Calculated properties

Compound & Symmetry & Case & Method & Remark & Result & experiment \\
\hline
caesium hexachloroplumbate(IV) (Cs2PbCl6) & P-3 & neutral O interstitial (O_i), 27-atom cell & revM11 & doubtful & calculated widest gap near the Fermi level 7.350 eV & - \\
Mg2Zn5S7 & R3m & Cd at the Zn position (Cd_Zn) (site 5 of 5), 1 in 15 & r²SCAN & - & calculated widest gap near the Fermi level 2.737 eV; calculated gap between filled and empty levels 2.737 eV & - \\
trisilver arsenate (Ag3AsO4) & P-1 & N at the O position (N_O) (2-fold site), 1 in 16 & HSE06 & - & calculated widest gap near the Fermi level 0.567 eV; calculated gap between filled and empty levels 0.567 eV; largest spin moment on one atom 0.327 μB & undoped Ag3AsO4 (P-43n): band gap = 1.6 eV (powder) \\
monoclinic distrontium silicate & - & - & r2SCAN+D3(BJ)-ATM & - & calculated widest gap near the Fermi level 5.475 eV; calculated gap between filled and empty levels 5.475 eV & - \\
Ba2SrSb2 & P-3m1 & Sn at the Sb position (Sn_Sb), 1 in 12 & HSE06 & - & calculated widest gap near the Fermi level 0.467 eV; calculated gap between filled and empty levels 0.000 eV & - \\
CaGa4O7 & C2/c & Ta at the Ca position (Ta_Ca), 1 in 4 & HSE06 & doubtful: the moment doesn't fit the electron count, so bands are partly filled on this k-mesh & calculated widest gap near the Fermi level 3.977 eV; calculated gap between filled and empty levels 0.000 eV; net spin moment of the cell 2.25 μB; largest spin moment on one atom 1.481 μB & - \\
In2Ga2Al3N7 & Cm & - & rev-vdW-DF2 & - & calculated widest gap near the Fermi level 1.385 eV; calculated gap between filled and empty levels 1.385 eV & - \\
matlockite-type calcium hydride chloride & - & Na at the Ca position (Na_Ca), 1 in 8 & MS-PBEl & - & calculated widest gap near the Fermi level 3.900 eV; calculated gap between filled and empty levels 0.000 eV & - \\
Zn4Se3Te & Pmm2 & - & MN12-SX & - & calculated widest gap near the Fermi level 2.080 eV; calculated gap between filled and empty levels 2.080 eV & - \\
ZnTe & F-43m & Ga substituting for Zn, 3.7% Ga & PBEsol & - & calculated widest gap near the Fermi level 0.847 eV; calculated gap between filled and empty levels 0.000 eV & undoped ZnTe (F-43m): band gap = 2.26 eV \\
Hg2Zn4S3Se3 & P3m1 & Cd substituting for Hg (site 2 of 2), 1 in 8 & optB88-vdW & - & calculated widest gap near the Fermi level 0.649 eV; calculated gap between filled and empty levels 0.649 eV & - \\
K6CuSi2O8 & P-1 & S at the O position (S_O) (site 3 of 4), 6.25% S & ωB97X & - & calculated widest gap near the Fermi level 7.850 eV; calculated gap between filled and empty levels 7.850 eV; net spin moment of the cell 2 μB; largest spin moment on one atom 0.654 μB & - \\